Simulation summary

Au₆Cs₄S₅ (P31m, #157) / DFT-PBEsol / mean atomic volume: 32.4 Å^3/atom [measured: volume 32.04 Å³/atom (diffraction)]
CSi₇ (Pm, #6) / DFT-PBE / density of electronic states g(E) within roughly 0.4 eV on either side of the Fermi level: 0.058 states/eV per atom